Computed values

| Formula | Space group | Case | Method | Remark | Result | experiment |
|---|---|---|---|---|---|---|
| vanadium dioxide(M1) | - | - | constrained RPA (on PBEsol's bands without spin) | - | constrained-RPA on-site interaction U for the frontier d manifold 2.8 eV; cRPA Hund's coupling J for the frontier d bands 0.40 eV; U/W (cRPA, frontier d bands) 1.07; energy cost of moving an electron between two ions divided by the hopping broadening of its orbitals 1.21 | - |
| CsPbF₃ (cesium lead fluoride) | R3c | - | DFT (PBE) | - | atomic volume 23 Å³ per atom | volume 21.84 Å³/atom (diffraction) |
| NaCl (sodium chloride) | Cmcm | - | DFT (r2SCAN) | - | formation energy per atom -2.0 eV atom⁻¹ | NaCl (phase not stated): formation enthalpy -411.2 kJ/mol (standard enthalpy) |
| Co1 O6 Pa2 | I4/mmm | - | r²SCAN+U | - | site magnetic moment (max.) 2.70 μB; net magnetization 0.00 T; min(E_non-FM) − EFM -2.5 meV per magnetic atom | - |
| Mg2Ti3N5 | P-1 | - | DFT (r2SCAN) | - | bulk modulus B0 234 GPa | - |
| Br1 Cl4 Cu1 Tl3 | C2/c | - | r²SCAN+rVV10 | - | formation energy per atom -1.0 eV atom⁻¹ | - |
| Ca1 Ge4 Ru1 | I4/mcm | - | DFT (r2SCAN) | - | theoretical density 5.99 g/cm3; decomposition energy ΔEd (compound minus competing phases) 119 meV per atom; cohesive energy 4.28 eV atom⁻¹; electronic density of states at the Fermi level N(EF) 0.34 per eV per atom | - |
| Ba3 Li1 Rh1 | P6₃/mmc | - | r²SCAN+rVV10, quasi-harmonic to first order | - | r²SCAN orientation-averaged coefficient of linear thermal expansion at room temperature 24.9 ppm/K; thermodynamic Gruneisen parameter γth at room temperature from the r2SCAN meta-GGA 0.83 | - |
| B4 Co2 Cr1 Mo3 | C2 | - | DFT (r2SCAN) | - | modulus of rigidity 192 GPa; modulus of elasticity 472 GPa | - |
| LiCoSe | Pmma | - | DFT (r2SCAN) | - | theoretical density 5.15 g/cm3; cohesive energy 3.57 eV atom⁻¹; electronic density of states at the Fermi level N(EF) 0.155 per eV per atom | - |
| L21 Ru₂CrGe | - | no spin | DFT (r2SCAN) | - | atomic volume 13 Å³ per atom | - |
| Ac2 Mg1 O6 Si1 | Fm3̄m | - | hybrid DFT (HSE06) | - | calculated direct gap Eg^dir 5.59 eV; theoretical density 8.66 g/cm3 | - |
| Co1 O2 Rb1 | C2 | - | r²SCAN+U | - | theoretical density 4.46 g/cm3; decomposition energy ΔEd (compound minus competing phases) 8 meV per atom | Co1 O2 Rb1 (orthorhombic, Pbca): density 4.46 g/cm³ (powder, directly measured, not X-ray density) |
| Fe1 La1 Mn1 O6 Sr1 | R3 | - | r²SCAN+U | - | site magnetic moment (max.) 3.91 μB; net magnetization 0.80 T; min(E_non-FM) − EFM 6 meV per magnetic atom | - |
| Hg1 Ho3 | Pm | - | DFT (r2SCAN) | 4f moments left out | site magnetic moment (max.) 0.13 μB; net magnetization 0.03 T; unsigned degree of spin polarisation at EF 7 %; min(E_non-FM) − EFM 5 meV per magnetic atom | - |
| Al1 Ni2 O6 Rb1 | P3̄1m | - | r²SCAN+rVV10 | - | atomic volume 13 Å³ per atom | - |
| Cu1 O5 Si2 | Imma | - | DFT (r2SCAN) | - | calculated band gap Eg 1.7 eV | - |
| Ir1 O6 Os2 | P4₂/mnm | - | DFT (PBEsol) | - | magnetic moment 0.0 μB/atom | - |
| double perovskite Sr₂YbSbO₆ | - | - | DFT (r2SCAN) | - | formation energy per atom -2.8 eV atom⁻¹ | - |
| Li2CO3 | C2 | - | DFT (r2SCAN) | - | formation energy per atom -1.9 eV atom⁻¹ | Li2CO3 (C2/c): formation enthalpy -1215.9 kJ/mol, or -2.1003 eV/atom (298 K) |
| Hg1 K2 Te2 | Ibam | - | DFT (PBE) | - | atomic volume 40 Å³ per atom | - |
| Ba2 Ge1 | Pnma | - | hybrid DFT (HSE06) | - | calculated direct gap Eg^dir 0.34 eV; theoretical density 4.89 g/cm3; decomposition energy ΔEd (compound minus competing phases) -62 meV per atom | - |
| Ag1 Ga1 La1 | Imm2 | - | DFT (r2SCAN) | - | formation energy per atom -0.6 eV atom⁻¹ | - |
| Al1 B4 Y1 | Pbam | - | DFT (r2SCAN) | - | theoretical density 4.32 g/cm3; decomposition energy ΔEd (compound minus competing phases) 13 meV per atom; cohesive energy 5.95 eV atom⁻¹; electronic density of states at the Fermi level N(EF) 0.12 per eV per atom | - |
| Fe3 Mn1 Si1 | R3m | - | DFT (r2SCAN) | - | site magnetic moment (max.) 2.76 μB; net magnetization 1.94 T; unsigned degree of spin polarisation at EF 14 %; min(E_non-FM) − EFM 38.8 meV per magnetic atom | - |
| Co1 Fe1 K2 O4 | P222₁ | - | r²SCAN+U | - | atomic volume 15 Å³ per atom | - |
| Cr2 Ga1 O8 Rb1 | C2/m | - | DFT (r2SCAN) | - | calculated direct gap Eg^dir 2.78 eV | - |
| Cd1 Pb1 Po2 | P4̄2₁m | - | r²SCAN+rVV10 | - | modulus of rigidity 13 GPa; modulus of elasticity 33 GPa | - |
| Th3Mn2Co3Al | Amm2 | - | DFT (r2SCAN) | - | magnetic moment 1.0 μB/atom | - |
| chalcopyrite copper aluminum disulfide | - | - | r²SCAN+rVV10 | - | formation energy per atom -1.0 eV atom⁻¹ | - |
| F6 Mn1 Pu1 | Cmcm | - | r²SCAN+U | - | formation energy per atom -3.5 eV atom⁻¹ | - |
| Ge1 Ni3 Pb1 S2 | R3̄m | - | DFT (r2SCAN) | - | atomic volume 17 Å³ per atom | - |